Computed values

| crystal | symmetry | system | theory | result | expt. |
|---|---|---|---|---|---|
| defect chalcopyrite mercury gallium selenide | - | - | r²SCAN | density 5.947 g cm⁻³; mean nearest-neighbour distance 2.460 angstrom; unit cell dimension a 5.811 angstrom; c-axis lattice parameter 10.85 angstrom; mean Se-site bond distance (CN = 3) 2.509 angstrom | density = 6.185 g/cm³ (tetragonal, X-ray density), a = 5.693 Å (tetragonal) |
| PbSiCSn | Pmm2 | - | DFT-LDA | mean density of states in a window of roughly ±0.2 eV centred on EF 0.293 states/eV per atom | - |
| AlGaS4Zn | I-4 | at 1 gigapascals | DFT-LDA | calculated band gap Eg 2.82 eV | - |
| Br2O4Pb2SnTe | Amm2 | +1.2% (100) biaxial strain | MS-PBEl | calculated direct band gap 1.783 eV | - |
| CoIr3 | I4/mmm | uniaxial strain ∥ [001]: +1% | HSE | calculated band gap Eg 0.00 eV | - |
| Al5AsGa3N7 | P3m1 | - | PET-OMat-S (machine-learned potential) | formation energy from the elements -0.94 eV/atom | - |
| CoNi2Sn8 | P-1 | - | GGA-PBEsol | mean density of states in a window of roughly ±0.4 eV centred on EF 0.484 states/eV per atom; VRH shear modulus G 29.16 GPa; Young's modulus (Voigt–Reuss–Hill average) 78.16 GPa; Poisson's ratio (Voigt–Reuss–Hill average) 0.340; longitudinal acoustic velocity (polycrystalline average) 3.888 km/s; speed of sound (shear waves, polycrystal) 1.913 km/s | - |
| SeO2 (selenium dioxide) | Pmc21 | +0.75% (100) biaxial strain | HSE06+D3 | calculated band gap Eg 5.19 eV | - |
| ordered In1.5Ga0.5PBi | Amm2 | - | GGA-PBEsol | volume 29.7 Å^3/atom | - |
| Ni3AgSn3 | Cm | on the lattice of Ni3CuSn3 | HSE | calculated band gap Eg 0.00 eV | - |
| YAgAl | P63/mmc | on the lattice of YZnAl | GGA-PBEsol | mean density of states in a window of roughly ±0.2 eV centred on EF 0.657 states/eV per atom | - |
| cubic potassium hexabromotellurate | Fm-3m | - | GW (G0W0 from r²SCAN) | calculated band gap Eg 3.48 eV | K2TeBr6 (P21/c): optical gap = 2.17 eV (optical) |
| tetragonal calcium titanate | - | uniaxial strain ∥ [110]: -0.75% | r²SCAN | energy relative to the unstrained structure 0.588 meV atom⁻¹; σ_uniaxial (tensile > 0) -2.274 GPa | - |
| Ge4Pd3Sr2Zn | P-4m2 | uniaxial strain ∥ [001]: +1% | HSE | mean density of states in a window of roughly ±0.2 eV centred on EF 0.371 states/eV per atom; energy relative to the unstrained structure 0.551 meV atom⁻¹; σ_uniaxial (tensile > 0) 0.655 GPa | - |
| Hf3Pb | Pm-3n | - | r²SCAN | density 13.97 g cm⁻³; mean nearest-neighbour distance 2.888 angstrom; unit cell dimension a 5.610 angstrom; mean Pb-site bond distance (CN = 12) 3.136 angstrom | - |
| Pb4Sn3Se2Te5 | R3m | -2.25% biaxial strain in the (0001) plane | PET-OMat-S (machine-learned potential) | energy relative to the unstrained structure 5.486 meV atom⁻¹; mean in-plane normal stress in the tension-positive convention -1.110 GPa | - |